Task: estimate the PBE+U result for Ba$_4$MoCr$_3$O$_{12}$ (I4/mmm).
Answer: formation energy -2.66 eV per atom

Q: What does LDA give for ZnSiN2 (P3m1) (remark: without LO-TO splitting)?
A: The highest zone-center phonon is 1026 cm⁻¹.

Task: estimate the PBEsol result for double perovskite cesium sodium lanthanum chloride.
Answer: longitudinal speed of sound in a polycrystal 3.148 km/s, transverse speed of sound in a polycrystal 1.715 km/s and elastic Debye temperature 178.6 K

Q: What does r2SCAN+rVV10 give for Al$_2$O$_2$Se (I4/mmm)?
A: The volume is 12.2 Å³ per atom.

Task: estimate the MEAM (force field) result for FeMn (Pm$\bar{3}$m) (remark: without LO-TO splitting).
Answer: highest zone-center phonon 232 cm⁻¹

Task: estimate the rev-vdW-DF2 result for ordered W$_{0.5}$Mo$_{0.5}$Se$_{1.75}$Te$_{0.25}$ (Pm) (+0.75% (100) biaxial strain).
Answer: longest distance from Te to its first shell of neighbours 2.723 Å and strain normal to the (100) plane -0.513 %

Task: estimate the HSE06@PBE result for a two-dimensional crystal of WSSe (biaxial in-plane strain ε = +0.5%).
Answer: ionization energy 5.55 eV

Q: What does HSE06 give for BN (boron nitride) (Fmm2) (uniaxial strain ε = +1.2% along [100]) (remark: doubtful: it includes the strain energy of another functional's geometry)?
A: The energy relative to the unstrained cell is 6.982 meV/atom.

Q: What does PBEsol give for FePd (R-3m) (no spin) (remark: doubtful)?
A: The energy relative to the ferromagnetic start is 598.8 meV per Fe atom.

Q: What does PBE+D3(BJ) give for HfSiS (P4/nmm) (with the lattice vectors of HfSiSe) (remark: doubtful)?
A: The density of states within about 0.2 eV of the Fermi level is 0.128 states/eV per atom.

Q: What does RPBE+D3 give for GeSiO4 (P21)?
A: The electron effective mass is 0.63 electron masses.

Q: What does rVV10 give for Bi2Se (P-3m1) (+1% biaxial strain in the (0001) plane)?
A: The volume is 32.8 Å³ per atom.

Task: estimate the SevenNet-l3i5 (machine-learned potential) result for Cu$_2$ZnSiO$_4$ (P$\bar{3}$m1).
Answer: formation energy -1.04 eV per atom

Q: What does PBE give for Cd$_2$AsCl (R$\bar{3}$m) (pressure: 6 GPa)?
A: The volume is 22.1 Å³ per atom.

Task: estimate the PBE result for VCuO$_4$ (Imma).
Answer: theoretical smallest direct gap 0.624 eV

Task: estimate the PW91 result for ordered Cd$_{0.25}$Mg$_{0.75}$S (Amm2).
Answer: electron effective mass 0.24 electron masses

Q: What does PBE+D3(BJ) give for ordered ReS0.5Se1.5 (P3m1, no. 156) (constrained to the W2SSe3 lattice)?
A: The density of states within about 0.2 eV of the Fermi level is 0.837 states/eV per atom.

Task: estimate the vdW-DF-cx result for CuAlO$_2$ (copper aluminum oxide) (P4/mmm).
Answer: mean Fermi velocity 1.826 10⁵ m/s

Task: estimate the r2SCAN+D3(BJ) result for LiCuBr$_2$ (P$\bar{4}$m2) (-0.75% (001) biaxial strain).
Answer: theoretical band gap 2.22 eV

Task: estimate the r²SCAN result for Mg6SeSTe4 (C222, no. 21).
Answer: volume 30.3 Å³ per atom

Q: What does PBEsol give for wurtzite Si$_{0.5}$Ge$_{0.5}$?
A: The formation energy is 0.03 eV per atom.

Task: estimate the PBE result for Ga8N5As3 (P3m1) (on the lattice of Ga8N5P3).
Answer: density of states within about 0.4 eV of the Fermi level 0.213 states/eV per atom

Q: What does PBE give for In$_2$Ga (P$\bar{6}$2m)?
A: The density is 6.686 g/cm³, the mean distance to the nearest neighbour is 3.131 Å, the lattice constant a is 8.807 Å, the lattice constant c is 3.321 Å and the mean distance from the In site to its first shell of neighbours is 3.314 Å.

Task: estimate the PBE result for a two-dimensional crystal of GeSe (germanium selenide) (-1.6% in-plane uniaxial strain perpendicular to the shortest lattice vector) (remark: doubtful).
Answer: electron affinity 3.83 eV

Q: What does PBE give for Pb2ZrHfO6 (P4/mmm) (remark: doubtful)?
A: The electron effective mass is 0.28 electron masses.

Task: estimate the r²SCAN result for alpha-quartz silica (P3$_2$21) (pressure: 6 GPa) (remark: doubtful).
Answer: hole mass (harmonic mean over directions) 3.355 m_e

Task: estimate the PBE result for NbMn (R$\bar{3}$m) ([1$\bar{1}$00], [0001] shear strain component = +4.5%).
Answer: theoretical band gap 0.00 eV

Q: What does PBEsol give for 2H-LiNbS$_2$ (P6$_3$/mmc) (pressure: 2 GPa)?
A: The volume is 15.1 Å³ per atom.
In experiments on LiNbS2 (P63/mmc) at ambient pressure, the volume is 15.49 Å³/atom (diffraction).

Task: estimate the LDA result for ordered Hf$_{0.5}$Zr$_{0.5}$Br$_{1.5}$Cl$_{1.5}$ (P31m) (pressure: 1 GPa).
Answer: volume 24.8 Å³ per atom

Q: What does PET-OMat-S (machine-learned potential) give for P$_2$WO$_8$ (Pnnm)?
A: The shear modulus (Hill average) is 42.12 GPa, the Young's modulus (Hill average) is 111.0 GPa, the Poisson's ratio (Hill average) is 0.317, the longitudinal speed of sound in a polycrystal is 6.270 km/s, the transverse speed of sound in a polycrystal is 3.245 km/s and the elastic Debye temperature is 447.6 K.

Q: What does PBEsol give for CdCuAl$_2$ (P$\bar{3}$m1) (remark: without LO-TO splitting)?
A: The highest zone-center phonon is 285 cm⁻¹.

Q: What does PBEsol give for iridarsenite (iridium diarsenide) (remark: doubtful)?
A: The electron effective mass is 0.42 electron masses.